DFT results

CoFe3Ni4Pd4 [Pmm2] (+1.6% isotropic strain within the (001) plane) was studied in r2SCAN, where its magnetic moment equals 1.33 μB per atom.
CdFeNiZn [Pmm2] (biaxially strained by +2.4% in the (001) plane, cell otherwise fixed) was studied in PBE, where its magnetic moment equals 0.76 μB per atom.
S4SnV [P2/m] was studied in LDA, where its magnetic moment equals 0.10 μB per atom.
Experimentally, PdMnSb (F-43m) has a saturation moment per atom of 1.32 μB (C1b). Within LDA, half-Heusler PdMnSb [F-43m] is found to have a magnetic moment of 1.33 μB per atom.
Within PBEsol, Mn3ZnF8 [P-42m] (-2.4% uniaxial strain along [001]) is found to have a magnetic moment of 0.42 μB per atom.
CrIrLiO4 [P4_322] was studied in PBE+U, where its magnetic moment equals 0.00 μB per atom.
MnMo2O8Rb [C2/m] was studied in PBE+U, where its magnetic moment equals 0.00 μB per atom.
In the lab, Fe0.5Ni0.5 (alloy, Fm-3m) at ambient pressure shows a saturation moment per atom of 1.56 μB (single crystal, 300 K, disordered, volume magnetization). L10 FeNi (under 1.5 GPa) was studied in PBEsol, where its magnetic moment equals 1.59 μB per atom.
Within LDA, Ni4N [Pm-3m] (+1% biaxial strain in the (110) plane, other dimensions held) is found to have a magnetic moment of 0.23 μB per atom.
EuSnN2 [P3m1] was studied in HSE06, where its magnetic moment equals 1.65 μB per atom.
Within r2SCAN, Eu2O6SnTi [P4/mmm] is found to have a magnetic moment of 1.38 μB per atom.
Within PW91, Co4FePt3 [I4/mmm] is found to have a magnetic moment of 1.35 μB per atom.
In experiments on Fe3Y (R-3m), the net moment is 1.22 μB/atom (at a low temperature). Fe3Y [R-3m] was studied in PBE, where its magnetic moment equals 1.38 μB per atom.
NiPtCo [P3m1] was studied in PBE (remark: not the ground state; doubtful), where its magnetic moment equals 0.00 μB per atom.
Within r2SCAN, B1 FeO (uniaxial ε_[111] = +4.5%, ε⊥ = 0) is found to have a magnetic moment of 2.00 μB per atom.
Within SCAN, VW2MoS8 [P3m1] (at 1 GPa) is found to have a magnetic moment of 0.08 μB per atom.